Simulation summary

1. Cl4 K1 V1 (I4̄): r2SCAN+U+rVV10 formation energy -1.67 eV per atom
2. Ag8 Si1 Te6 (Pmn2₁): r2SCAN+rVV10 formation energy -0.09 eV per atom [experiment: Ag8 Si1 Te6 (F-43m): formation enthalpy -229.4 kJ/mol (table lists minus the enthalpy)]
3. C8H4O6U (C2/c): r2SCAN+rVV10 formation energy -0.98 eV per atom
4. Pd1 Zn3 (I4/mmm): r2SCAN formation energy -0.38 eV per atom